Computed values

Compound	Symmetry	System	experiment	Method	Result
GaAl2N3	Imm2	+0.75% uniaxial strain along [001]	GaAl2N3 (alloy, P63mc): band gap = 4.87 eV (film, optical transmittance and reflectance)	DD-r2SCANH	computed lowest direct band-gap energy E_dir 5.264 eV
Li4SrAs2	R-3m	-	-	hybrid DFT (HSE06)	computed lowest direct band-gap energy E_dir 2.118 eV; orientationally averaged effective hole mass (harmonic average) 0.356 mₑ